First-principles data

Cs4Mn2F11 (No. 107); r²SCAN+U (remark: the magnetic order is undecided); largest atomic magnetic moment: 3.23 μB; μ_0M_s: 0.23 T; ferromagnetic stabilization energy relative to the lowest competing magnetic order: 0.0 meV per magnetic atom
UW4C4 (No. 87); PBE; largest atomic magnetic moment: 0.88 μB; μ_0M_s: 0.12 T; Fermi-level spin polarization magnitude: 20 %; ferromagnetic stabilization energy relative to the lowest competing magnetic order: 2 meV per magnetic atom
iron monoxide (No. 12); r²SCAN+U; largest atomic magnetic moment: 3.46 μB; μ_0M_s: 0.00 T; ferromagnetic stabilization energy relative to the lowest competing magnetic order: -33 meV per magnetic atom [observed: FeO (Fm-3m): ordered moment 4.03 μB (for Fe, for the composition Fe₀.₉₉O, at 8 K, by neutron diffraction, on a powder)]
half-Heusler MgAgAs; HSE06; net magnetic moment μ: 0.00 μB/atom
scheelite-type potassium tetraoxorhenate(VII); r²SCAN+rVV10; incompressibility: 30 GPa [observed: bulk modulus 18 GPa]
Cs4RaU3O12 (No. 42); r²SCAN+rVV10; enthalpy of formation: -2.99 eV per atom
full-Heusler Sr2AuBi; r²SCAN+rVV10; incompressibility: 41 GPa
Ba2ScWO6 (Fm-3m); PBE; enthalpy of formation: -2.88 eV per atom
Na3BiMn2O6 (No. 2); r²SCAN+U+rVV10; net magnetic moment μ: 0.00 μB/atom
Rb2Pb2S3 (No. 15); r²SCAN+rVV10; incompressibility: 19 GPa
ZnIn2Se4 (I-4); PBE; theoretical band gap: 0.98 eV [observed: band gap 1.82 eV]
Tl4CuTe3 (No. 140); r²SCAN+rVV10; enthalpy of formation: -0.09 eV per atom [observed: formation enthalpy -203.8 kJ/mol (298 K, EMF)]